Calculated properties

[HSE06 hybrid DFT] Nb4O15Sr5 (P-3c1): calculated band-gap energy = 4.40 eV; vs experiment: optical gap = 4.04 eV (at an unstated temperature, from the onset of diffuse reflectance, on a powder)
[DD-RSH-CAM with spin-orbit coupling] Cu2MgSe4Si (I-4): calculated band-gap energy = 2.74 eV
[HSE06 hybrid DFT] Mo15O64SZr8 (Cm): calculated band-gap energy = 4.44 eV
[r²SCANh] O48Pb16RuTi15 (I4/mmm): calculated band-gap energy = 1.43 eV
[HSE06 hybrid DFT] Cu4S4Ti (I-42m): calculated band-gap energy = 2.38 eV
[QSGW] Cd4SiSe6 (Cc): calculated band-gap energy = 2.53 eV; vs experiment: band gap = 1.74 eV (single crystal, direct, photocurrent quantum yield spectra)
[HSE06+D3] BCLi (P63/mmc): calculated band-gap energy = 1.65 eV
[HSE06 hybrid DFT] Ba16GaAl31O64 (P1): calculated band-gap energy = 5.75 eV
[r²SCANh] InGa16Al15As32 (I-42m): calculated band-gap energy = 1.93 eV
[HSE06 hybrid DFT] O64TaV15Zn24 (Cm): calculated band-gap energy = 4.33 eV
[G0W0 with spin-orbit coupling] InNaS2 (R-3m): calculated band-gap energy = 3.30 eV; vs experiment: band gap = 2.3 eV
[r2SCAN meta-GGA] Ba2CuPd (Pmmn): calculated band-gap energy = 0.00 eV
[HSE06 hybrid DFT] Na2OS2Ti (P21/c): calculated band-gap energy = 3.66 eV
[HSE06 hybrid DFT] AlGe16O56Y15 (Cm): calculated band-gap energy = 5.11 eV
[HSE06 hybrid DFT] GeN2Y3 (C2/m): calculated band-gap energy = 0.00 eV
[GW (G₀W₀@r²SCAN)] AgDyTe2 (P-421m), start: r²SCAN (remark: 4f levels left out): calculated band-gap energy = 1.67 eV